Task: estimate the DFT-HSE06 result for triclinic NO₂₂Zr₆S₅F₁₅ [P1].
Answer: calculated lowest direct bandgap 3.42 eV and calculated SOC-corrected band gap 3.41 eV

Q: What does DFT-HSE06 give for rhombohedral RuFeNiMgO₆ [R3]?
A: The calculated lowest direct bandgap is 2.36 eV.

Task: estimate the DFT-HSE06 result for orthorhombic Ba₃P₂F₄ [C222].
Answer: calculated lowest direct bandgap 1.30 eV and calculated SOC-corrected band gap 1.29 eV

Q: What does r²SCAN+U give for orthorhombic YMnO₅B [Pmmn]?
A: The calculated lowest direct bandgap is 1.06 eV.

Experimentally, TiO2 (anatase, I41/amd) has a smallest direct gap of 3.5 eV.
Q: What does DFT-HSE06 give for cubic TiO₂ [Pn3̄m]?
A: The calculated lowest direct bandgap is 4.47 eV.

Q: What does DFT-r2SCAN give for Ba2GeSiP4 [P2/c]?
A: The calculated lowest direct bandgap is 1.05 eV.

Task: estimate the DFT-HSE06 result for orthorhombic Sc₂YbS₄ [Pnma].
Answer: calculated lowest direct bandgap 0.89 eV, crystal density 4.46 g/cm^3 and decomposition energy ΔE_d (compound minus competing phases) 6 meV/atom

Q: What does DFT-HSE06 give for orthorhombic Tc₃MnCa₂O₉ [Pnma]?
A: The calculated lowest direct bandgap is 2.47 eV, the crystal density is 5.65 g/cm^3 and the decomposition energy ΔE_d (compound minus competing phases) is 19 meV/atom.

In the lab, GeSe0.5S0.5 (alloy, Pnma) shows a smallest direct gap of 1.38 eV (polarised absorption and photoreflectance) and a band gap of 1.28 eV (optical absorption).
Q: What does DFT-HSE06 give for monoclinic ordered GeSe₀.₅S₀.₅ [P2₁/c]?
A: The calculated lowest direct bandgap is 0.86 eV and the calculated SOC-corrected band gap is 0.85 eV.

Q: What does DFT-HSE06 give for monoclinic WCs₄S₅ [P2₁/m]?
A: The calculated lowest direct bandgap is 1.12 eV and the calculated SOC-corrected band gap is 1.11 eV.

Task: estimate the r²SCAN+U result for rhombohedral LiCoC₂O₆ [R3̄].
Answer: calculated lowest direct bandgap 3.01 eV

Task: estimate the DFT-r2SCAN result for Ba2HfNbTe6 [P-1].
Answer: calculated lowest direct bandgap 0.56 eV

As measured, HfSe2 (P-3m1) has a smallest direct gap of 2.02 eV (1T, reflectivity).
Q: What does r²SCAN+rVV10 give for 1T-HfSe2 [P-3m1]?
A: The calculated lowest direct bandgap is 1.77 eV.

Task: estimate the DFT-HSE06 result for monoclinic CdCu₂SiSeS₃ [Cm].
Answer: calculated lowest direct bandgap 2.09 eV

Task: estimate the DFT-HSE06 result for rhombohedral InAuZn₂O₄ [R3m].
Answer: calculated lowest direct bandgap 2.38 eV and calculated SOC-corrected band gap 1.02 eV

Task: estimate the DFT-HSE06 result for hexagonal Ir₂Sc₂FeNa₃O₉ [P6̄m2].
Answer: calculated lowest direct bandgap 1.61 eV